First-principles data

We ran r2SCAN+D4 on the In₅P₂As₃ (100) surface in #119 (8.5 Å thick film) and found that its electron affinity is 3.92 eV. We ran DFT-LDA on the Sn_Ge⁰ defect (site 5 of 6) in Sn₅Ge₆Si₅ in #1 (vs. pure elements, 32 atoms/cell) (remark: doubtful: it includes the strain energy of another functional's geometry) and found that its defect formation energy is -0.17 eV. When Bi4Sb2Se4Te5 in P1 is calculated with HSE12, the calculated widest gap near the Fermi level is 0.765 eV and the calculated gap between filled and empty levels is 0.765 eV. When the W_Mo defect in V₃Mo in #225 (site fraction 1/8) is calculated with DFT (r2SCAN), the density of states within about 0.4 eV of the Fermi level is 1.357 states/eV per atom. We ran MS1 on a (001)-oriented film of ZrWSi (around 8 Å in thickness, indices relative to the ordered structure's axes) and found that its density of states within about 0.2 eV of the Fermi level is 0.655 states/eV per atom. When the Cd_Ca defect in Ca₂Pd₆As₃ in #157 (site fraction 1/6) is calculated with hybrid DFT (HSE06), the substitution energy is 2.54 eV. When the Cu_Au defect in CoAuSn₂ in #164 (11.1% Cu doping) is calculated with DFT (r2SCAN), the lattice constant a is 4.082 Å, the lattice constant c is 5.298 Å, the mean distance from the doped site to its 8 nearest neighbours is 2.724 Å and the change in volume per atom is -0.825 %. When K₂PdTe₂ in #36 is calculated with DFT (PBEsol), the mean electron mass is 0.47 electron masses. We ran hybrid DFT (HSE06) on Cu₂MnSiS₄ in #121 and found that its calculated widest gap near the Fermi level is 2.463 eV, its calculated gap between filled and empty levels is 2.463 eV and its largest spin moment on one atom is 4.447 μB. Experimentally, Cu2MnSiS4 (Pmn21) has an ordered moment of 4.1 μB (for Mn, 2 K, neutron powder diffraction). When the Hg_Ag defect in Pd₅AgP in #123 (site fraction 1/4) is calculated with BEEF-vdW (remark: doubtful: it includes the strain energy of another functional's geometry), the substitution energy is -0.20 eV. When the Pᵢ⁰ defect in CuGe₂P₃ in #44 (vs. pure elements, 30 atoms/cell) is calculated with DFT (PBEsol), the defect formation energy is 2.58 eV. When a nanosheet of HfZrNbS₆ in #149 (2 layers thick) is calculated with HSEsol, the calculated band gap is 0.00 eV.